Simulation summary

Task: estimate the GW (G₀W₀@PBE) result for 2H-copper gallium oxide.
Answer: computed direct band gap 3.265 eV
When CuGaO2 (Pna21) is measured, the band gap is 1.47 eV (powder, diffuse reflectance absorption edge).

Q: What does GW (G₀W₀@PBEsol) give for wurtzite BeTe in P63mc (-2.25% biaxial strain in the (0001) plane)?
A: The computed direct band gap is 4.022 eV.
As measured, unstrained BeTe (zinc blende, F-43m) has a smallest direct gap of 4.1 eV (300 K, optical reflection).

Q: What does HSE06@PBE give for trigonal InGa₂Al₃N₆ in P3m1, #156 (-1% uniaxial strain along [0001])?
A: The computed direct band gap is 2.421 eV.

Task: estimate the PBEsol+D3(BJ) result for hydrogen bromide phase III.
Answer: computed direct band gap 4.471 eV

Task: estimate the PBE+D3 result for wurtzstannite copper zinc tin sulfide (remark: doubtful: the gap is so narrow that the bands may be crossed or inverted).
Answer: computed direct band gap 0.100 eV

Task: estimate the PBEsol result for orthorhombic InGa₂P₃ in Imm2, #44 (+2% biaxial strain in the (001) plane, other dimensions held).
Answer: computed direct band gap 0.976 eV

Q: What does HSE06@PBE give for rhombohedral LiRhO₂ in R-3m, #166?
A: The computed direct band gap is 2.703 eV.

Q: What does GW (G₀W₀@PBE) give for rock-salt cesium chloride in Fm-3m, #225 (at 1 GPa)?
A: The computed direct band gap is 7.631 eV.
As measured, CsCl (Pm-3m) at ambient pressure has a band gap of 8.3 eV.

Task: estimate the r2SCAN result for BaSrHf2O6 in R3m (remark: doubtful).
Answer: computed direct band gap 4.279 eV

Task: estimate the HSE06@PBE result for trigonal Ga₅AlN₆ in P31m, #157 (+1.5% biaxial strain in the (0001) plane).
Answer: computed direct band gap 3.115 eV

Q: What does r2SCAN0 give for monoclinic ordered In₀.₅Al₀.₅N in Cm, #8?
A: The computed direct band gap is 3.306 eV.
In the lab, In0.5Al0.5N (alloy, wurtzite, P63mc) shows an optical gap of 2.56 eV (film, sputtered on sapphire, degenerate n-type 10^20-10^21 cm-3, Burstein-Moss shifted).

Task: estimate the HSE06 result for orthorhombic ordered Zr₀.₅Ti₀.₅O₂ in Pmma, #51 (-4.5% biaxial strain in the (001) plane, other dimensions held).
Answer: computed direct band gap 4.101 eV
Experimentally, unstrained Zr0.5Ti0.5O2 (alloy, Pbcn) has a band gap of 3.65 eV (diffuse reflectance at room temperature).

Q: What does GW (G₀W₀@LDA) give for tetragonal scandium niobate in P-4m2, #115 (at 16 GPa)?
A: The computed direct band gap is 3.479 eV.
Experimentally, ScNbO4 (P2/c) has an optical gap of 4.8 eV (from a fit with excitons, not a Tauc plot, at room temperature, by diffuse reflectance, on a powder).

Task: estimate the PBEsol0 result for rhombohedral Mg₃HgSeTe₃ in R3m, #160.
Answer: computed direct band gap 2.173 eV

Q: What does HSE06 give for rutile germania in P4₂/mnm, #136 (-1% biaxial strain in the (100) plane)?
A: The computed direct band gap is 3.860 eV.
In the lab, unstrained GeO2 (rutile, P42/mnm) shows a band gap of 4.68 eV (10 K, optical absorption).

Task: estimate the PBEsol result for HfZrO4 in P-4m2.
Answer: computed direct band gap 4.287 eV

Q: What does HSE06@PBE give for trigonal K₂NaCl₃ in P-3m1, #164 (-2.4% biaxial strain in the (0001) plane)?
A: The computed direct band gap is 6.324 eV.

Task: estimate the HSE06@PBE result for Cs3Cl2I in P-6m2.
Answer: computed direct band gap 4.607 eV

Task: estimate the r2SCAN+rVV10 result for orthorhombic germanium(IV) sulfide in Ibam, #72.
Answer: computed direct band gap 2.258 eV

Q: What does HSE06@PBE give for a two-dimensional (2D) nanosheet of antimony triiodide (+1.6% biaxial strain in its plane)?
A: The computed direct band gap is 3.001 eV.

Q: What does PBE0 give for tetragonal HfGe₃O₈ in P-42m, #111 (on the lattice of HfSn3O8)?
A: The computed direct band gap is 2.087 eV.

Task: estimate the PBEsol result for tetragonal CaAl₂HfO₆ in P4/mmm, #123 (on the lattice of SrAl2HfO6).
Answer: computed direct band gap 2.786 eV

Task: estimate the PBE0@PBE result for monoclinic ordered HfS₀.₂₅Se₁.₇₅ in Cm, #8.
Answer: computed direct band gap 1.768 eV

Q: What does HSE06@PBE give for cubic lithium tungsten oxide in Fd-3m, #227 (-2.4% biaxial strain in the (001) plane)?
A: The computed direct band gap is 6.435 eV.

Task: estimate the HSE06 result for cubic BaCaTi₂O₆ in Fm-3m, #225 (on the lattice of BaSrTi2O6).
Answer: computed direct band gap 3.296 eV

Q: What does MS2 give for monoclinic Tl₂Y₂S₃O in Pm, #6?
A: The computed direct band gap is 2.010 eV.

Task: estimate the LDA result for monoclinic AlB₇N₈ in Cm, #8 (at 2 GPa).
Answer: computed direct band gap 1.937 eV

Q: What does PBE give for cubic PbHF in F-43m, #216?
A: The computed direct band gap is 3.008 eV.

Task: estimate the r2SCAN result for h-boron nitride in P6₃/mmc, #194 (+1% uniaxial strain along [11-20]).
Answer: computed direct band gap 4.141 eV
Experiment gives BN (hexagonal (layered), P63/mmc) a smallest direct gap of 6.42 eV (film, 300 K, photocurrent excitation spectroscopy).

Q: What does r2SCAN give for orthorhombic magnesium silicon nitride?
A: The computed direct band gap is 5.178 eV.
In the lab, MgSiN2 (Pna21) shows a smallest direct gap of 6.35 eV (film, optical transmittance).

Task: estimate the PBE result for stishovite (silicon dioxide) in P4₂/mnm, #136 (at 3 GPa).
Answer: computed direct band gap 5.176 eV
Experiment gives SiO2 (P42/mnm) at ambient pressure an optical gap of 8.75 eV (single crystal, 290 K, optical absorption threshold).

Q: What does HSE06@PBE give for trigonal GaAl₃B₂N₆ in P3m1, #156?
A: The computed direct band gap is 4.689 eV.